DFT results

r²SCAN gives monoclinic Ca2Ni2Ga [C2/c, No. 15] an elastic constant (C46) of 3.4 GPa.

r²SCAN predicts that tetragonal NiPd4ZnGa2 [P4/mmm, No. 123] has a states at the Fermi level of 0.42 per eV per atom.

r²SCAN gives monoclinic La2Sc3Sn4 [P21/c, No. 14] a mean Bader basin volume (La) of 24.8 Å³, a mean Bader basin volume (Sc) of 13.6 Å³ and a mean Bader basin volume (Sn) of 38.4 Å³.

r²SCAN gives tetragonal Ti4Ga2AlGe5 [I-4m2, No. 119] an energy of formation of -0.45 eV/atom.

r²SCAN gives tetragonal La2ScPd4Si3 [P-4m2, No. 115] a nearest neighbours (Pd–Si) of 2.45 Å, a nearest neighbours (Sc–Pd) of 2.63 Å and a nearest neighbours (La–Si) of 3.27 Å.

r²SCAN predicts that orthorhombic Mg3FeRh4 [Pmmm, No. 47] has a resistivity times mean free path along worst axis of 44.8 ×10⁻¹⁶ Ω m².

r2SCAN+U+rVV10 gives monoclinic CrF5 [P21, No. 4] a bulk modulus of 15 GPa.

r²SCAN predicts that orthorhombic MgNi5As2 [Immm, No. 71] has a unscreened plasma energy of free electrons of 3.00 eV, a least unscreened plasma energy over polarisations of 2.65 eV, a lowest plasmon of 18.35 eV, a plasmonic quality −ε1/ε2 at 633 nm of 0.37, a sunlight absorbed by an opaque piece of 40 % and a daylight through a 10 nm film of 27 %.

r2SCAN+U gives LaCu3Ti4O12 [Im-3] an interband ε2 (3 eV) of 2.8 and an interband ε2 (5 eV) of 5.5.

r2SCAN+rVV10 predicts that triclinic C10H5FN2 [P-1, No. 2] has a volume of 10.8 Å³/atom. In experiments on it, the volume is 11.77 Å³/atom (293 K, diffraction).

r²SCAN gives monoclinic HfPd2Au6 [C2/m, No. 12] a volume of 17.1 Å³/atom.

r²SCAN predicts that monoclinic Li3YBi2Se6 [C2/m, No. 12] has a hole mass (at 11° from a) of 0.19 m_e, a hole mass (at 11° from the normal to the ab plane) of 0.75 m_e and a hole mass (along b) of 1.2 m_e.

r2SCAN+U gives tetragonal MgFeAlO4 [P4122, No. 91] a net moment of 0.00 μB/atom. When MgFeAlO4 (spinel, Fd-3m) is measured, the saturation moment per atom is 0.043 μB.

r²SCAN predicts that PbAl2O5 [Cmcm] has a volume of 11.6 Å³/atom.

r2SCAN+rVV10 shifted to the HSE06 gap gives rhombohedral Cs4La3USe8 [R-3m, No. 166] a refractive index at long wavelengths of 2.28, an electronic permittivity of 5.21, a refractive index at 589 nm of 2.29, a birefringence at long wavelengths of 0.211, a birefringence at 589 nm of 0.086 and an onset of direct absorption at 1 per μm of 1.34 eV.

r2SCAN+SOC gives trigonal CsSbTeO6 [P312, No. 149] a valence spin splitting of 1 meV and a conduction spin splitting of 0.00 meV.